GGA-PBEsol gives body-centered tetragonal ZnO (remark: without LO-TO splitting) a highest-frequency Γ mode without LO–TO splitting of 572 cm^-1. As measured, ZnO (P63mc) has a highest zone-centre phonon of 551.7 cm⁻¹ (single crystal, 10 K, inelastic neutron scattering).
PET-OMat-S (machine-learned potential) gives KNbO3 (Pm-3m, cubic) (remark: without LO-TO splitting) a highest-frequency Γ mode without LO–TO splitting of 462 cm^-1. In the lab, it shows a highest zone-centre phonon of 826 cm⁻¹ (cubic, 710 K, LO3 mode, IR reflectance).
r²SCAN+D3(BJ)-ATM gives cubic diamond (C) (+1.5% (001) biaxial strain) (remark: without LO-TO splitting) a highest-frequency Γ mode without LO–TO splitting of 1304 cm^-1. In experiments on unstrained C (diamond, Fd-3m), the highest zone-centre phonon is 1332 cm⁻¹ (single crystal, T2g, Raman).
MACE-MPA-0 (machine-learned potential) predicts that NbTiV2O8 (Pm, monoclinic) (remark: without LO-TO splitting) has a highest-frequency Γ mode without LO–TO splitting of 719 cm^-1.
MACE-MPA-0 (machine-learned potential) gives TaSbS5 (I4mm) (remark: without LO-TO splitting) a highest-frequency Γ mode without LO–TO splitting of 443 cm^-1.
PBE+D4 gives an ultrathin sheet of Sb2Te3 (+1% in-plane biaxial strain) (remark: without LO-TO splitting) a highest-frequency Γ mode without LO–TO splitting of 176 cm^-1.
Stillinger-Weber (force field) predicts that CdZnTe2 (P-4m2, tetragonal) (remark: without LO-TO splitting) has a highest-frequency Γ mode without LO–TO splitting of 262 cm^-1.
GGA-PBEsol gives ZrS2 (Pca2_1, orthorhombic) ([100] axis strained by +1.5%, remaining dimensions unchanged) (remark: without LO-TO splitting) a highest-frequency Γ mode without LO–TO splitting of 367 cm^-1. Measurements on unstrained ZrS2 (1T trigonal, P-3m1) find a highest zone-centre phonon of 334 cm⁻¹ (300 K, micro-Raman spectroscopy).